First-principles data

Compound & Symmetry & Case & Theory & Remark & Result & experiment \\
\hline
HfInAlMgO$_6$ & R3 & - & PBEsol & doubtful: two programs disagree under PBEsol & hole mass (harmonic mean over directions) 2.929 m_e & - \\
BaSrRhH$_5$ (barium strontium rhodium hydride) & Imm2 & - & r2SCAN & - & volume 15 Å³/atom & - \\
PdAuSb$_4$ (palladium gold antimonide) & P4/mmm & - & PET-OMat-S (machine-learned potential) & - & volume 26 Å³/atom & - \\
KB$_2$AsO$_6$ & R$\bar{3}$ & - & r2SCAN & - & calculated band gap 4.4 eV & - \\
intermetallic UAu$_2$ & P6/mmm & - & PET-OMat-S (machine-learned potential) & not the ground state; without LO-TO splitting & highest zone-center phonon frequency 134 cm-1 & - \\
intermetallic RuSn$_2$ & I4/mcm & - & PBEsol & - & density of states within about 0.2 eV of the Fermi level 0.658 states/eV per atom & - \\
cubic TiBaO$_3$ & - & biaxially strained by -1.6% in the (001) plane & r2SCAN & - & mean electron effective mass 0.63 m_e & TiBaO3 (P4mm): electron mass 6.5 m_e (n-type) \\
4H-SiC & P6$_3$mc & strained +1.5% in shear between [1$\bar{1}$00] and [11$\bar{2}$0] & r2SCAN & - & hole mass (harmonic mean over directions) 0.698 m_e; energy relative to the unstrained cell 1.519 meV/atom; shear stress 3.143 GPa & unstrained SiC (4H, P63mc): hole mass 1 m_e (density-of-states) \\
Cs$_2$NiRhS$_4$ (cesium nickel rhodium sulfide) & P2/c & uniaxial strain ε = -1% along [010] & HSE06 & - & net magnetic moment 0.1 μB/atom & - \\
DyAgCu4 & F-43m & - & r2SCAN & - & net magnetic moment 0.8 μB/atom & saturation moment per atom 1.47 μB (AuBe5 type, polycrystal, 4.2 K, extrapolated to infinite field, Faraday magnetization) \\
Sc$_6$S$_2$OSe$_6$ & Imm2 & (001) plane strained biaxially by -3.6%, remaining dimensions unchanged & r2SCAN & - & calculated smallest direct gap 2.509 eV & - \\
ZrMoSn$_2$S$_8$ (zirconium molybdenum tin sulfide) & C2/m & uniaxial strain ε = -2.4% along [100] & PBEsol & - & density of states within about 0.4 eV of the Fermi level 0.444 states/eV per atom; energy relative to the unstrained cell 2.859 meV/atom; uniaxial stress, positive in tension -1.563 GPa & - \\
HfV2NiSi2 & R-3m & on the lattice of TiV2NiSi2 & optB88-vdW & - & density of states within about 0.2 eV of the Fermi level 0.987 states/eV per atom & - \\
Sn2HfBr8 & C2/m & - & HSE06 & - & calculated band gap 3.2 eV & - \\
Pd$_3$InSn$_2$Sb$_6$ (palladium indium tin antimonide) & R$\bar{3}$ & - & MACE-MPA-0 (machine-learned potential) & - & lowest optical phonon at the zone centre (negative if imaginary) 38.84 cm⁻¹ & - \\
Bi$_2$Sb$_2$SeTe$_5$ & Cm & strained +3% in shear between [100] and [010] & HSE06@PBE & - & calculated band gap 0.5 eV & - \\
YHCl$_2$ & P6$_3$/mmc & uniaxial strain ε = +1% along [1$\bar{1}$00] & r2SCAN+D3(BJ) & - & mean transverse strain -0.211 % & - \\
Pd$_3$AgSn$_2$Sb$_6$ (palladium silver tin antimonide) & R$\bar{3}$ & - & AM05 & - & density of states within about 0.4 eV of the Fermi level 0.508 states/eV per atom & - \\
NaAlSe$_2$ (sodium aluminum selenide) & P$\bar{3}$m1 & - & SevenNet-0+D3(BJ) (machine-learned potential) & - & elastic constant C44 23.10 GPa; Poisson's ratio (Hill average) 0.284; longitudinal speed of sound in a polycrystal 4.689 km/s; transverse speed of sound in a polycrystal 2.577 km/s; elastic Debye temperature 312.0 K & - \\
intermetallic Ta$_4$AlSn & I422 & - & PBEsol & - & elastic constant C33 301.0 GPa; elastic constant C44 106.9 GPa; Poisson's ratio (Hill average) 0.313; longitudinal speed of sound in a polycrystal 4.657 km/s; transverse speed of sound in a polycrystal 2.430 km/s; elastic Debye temperature 309.2 K & - \\
MnTiVO$_4$ (manganese titanium vanadium oxide) & Cm & - & PBEsol & doubtful: the average over energy may be far from the value at the Fermi level itself, and can even change the other way & density of states within about 0.2 eV of the Fermi level 0.378 states/eV per atom & - \\
VPt7Ge2 & I4/mmm & - & MS-B86bl & doubtful: it includes the strain energy of another functional's geometry & formation energy -0.5 eV/atom & - \\
Ca$_3$V$_2$O$_8$ (calcium vanadium oxide) & C2/m & - & r2SCAN & - & mean electron effective mass 2.11 m_e & - \\
SO$_3$ & P2$_1$/c & - & r2SCAN+D3(BJ) & doubtful: two programs disagree under rev-vdW-DF2 & lattice constant c 8.819 Å & a = 6.2, b = 4.06, c = 9.31 Å (X-ray diffraction, on the paper's own axes) \\
simple cubic As & - & - & optB88-vdW & doubtful & density of states within about 0.4 eV of the Fermi level 0.360 states/eV per atom & - \\
YMn₂B₆ & Immm & - & PBEsol & - & net magnetic moment 0.1 μB/atom & - \\
beta-WSi$_2$ & - & uniaxial strain ε = +0.8% along [1$\bar{1}$00] & r2SCAN & doubtful: the gap is so narrow that the bands may be crossed or inverted & calculated smallest direct gap 0.773 eV & - \\
SrSnO$_3$ (strontium tin oxide) & Imma & - & r2SCAN & - & median energy of the optical transitions 9.490 eV & - \\
cubic CsPbBr3 & Pm-3m & - & r2SCAN & - & energy relative to the Pnma structure 18.65 meV/atom & - \\
CrMoB8 & Pmn21 & at 8 GPa & revTPSS & - & calculated band gap 0.0 eV & - \\
Sr2Ag2SeTeF2 & Cm & - & PBEsol & doubtful & mean electronic relative permittivity 6.294; long-wavelength refractive index (mean over directions) 2.509 & - \\
Ca2AgBiS4 & P2/m & on the lattice of Ca2AgBiSe4 & PBEsol & - & elastic Debye temperature 191.9 K & - \\